First-principles data

Lu2SrS2H4 in I4/mmm by PBEsol → E_form -1.16 eV/atom
SnAuCd in F-43m by LDA → volume 22.2 Å^3/atom
Ga2Y2Se in R-3m by PBEsol → elastic stiffness c44 61.34 GPa, isotropically averaged Drude plasma energy 2.969 eV, intraband plasma frequency ω_p (E ∥ ab) 2.715 eV, ω_p ∥ c 3.422 eV, (ρλ)_avg over directions 31.54 10⁻¹⁶ Ω m², basal-plane ρλ 38.20 10⁻¹⁶ Ω m²
BiAuCsRb in Ama2 by DD-r²SCANH → calculated energy band gap 1.70 eV
sphalerite-type cadmium(II) telluride, (111) plane strained biaxially by -1% by vdW-DF2 → volume 38.9 Å^3/atom; vs experiment: unstrained CdTe (F-43m): volume = 34.01 Å³/atom (diffraction)
In6N2P2SbAs in P1 by r2SCAN → volume 23.5 Å^3/atom
InAlHf2Sc4C2 in I4/mmm by PBEsol → volume 17.8 Å^3/atom
Rh2FeTa3 in P4/mmm, constrained to the Hf3FeRh2 lattice by PBEsol (remark: without LO-TO splitting) → maximum zone-center phonon frequency (no LO-TO splitting) 183 1/cm